Task: estimate the DD-r²SCANH result for Rb2SnH5F [I4mm] (+1.5% uniaxial strain parallel to [100]).
Answer: calculated Eg^dir 4.758 eV and median photon energy hν for optical transitions 10.41 eV

Task: estimate the M08-SO result for MgAg2SiTe4 [I-42m] (-1% uniaxial strain along [110]).
Answer: calculated Eg^dir 2.989 eV

In the lab, unstrained SiC (3C, F-43m) shows a smallest direct gap of 5.8 eV (X5v-X1c critical point transition, assigned with band calculation, reflectivity).
Task: estimate the GFN1-xTB (tight binding) result for 4H-carborundum [P6_3mc] (+1.2% [1-100]/[0001] shear strain).
Answer: calculated Eg^dir 3.115 eV

Task: estimate the MS2 result for SnCdTe2 [R3m].
Answer: calculated Eg^dir 1.146 eV

Task: estimate the GW (G0W0 from PBE) result for In2GaAlN4 [P3m1].
Answer: calculated Eg^dir 1.036 eV

Q: What does HSE06 give for BaZn2As2 [P-3m1] (-1% isotropic strain within the (0001) plane)?
A: The calculated Eg^dir is 0.936 eV and the median photon energy hν for optical transitions is 3.888 eV.

Q: What does rev-vdW-DF2 give for Ag2TiCl6 [R-3] (fixed Ag2ZrCl6 cell)?
A: The calculated Eg^dir is 1.498 eV.

In experiments on CdTiO3 (Pnma), the band gap is 2.8 eV (powder, diffuse reflectance).
Task: estimate the PBEsol result for perovskite cadmium metatitanate [Pnma].
Answer: calculated Eg^dir 2.191 eV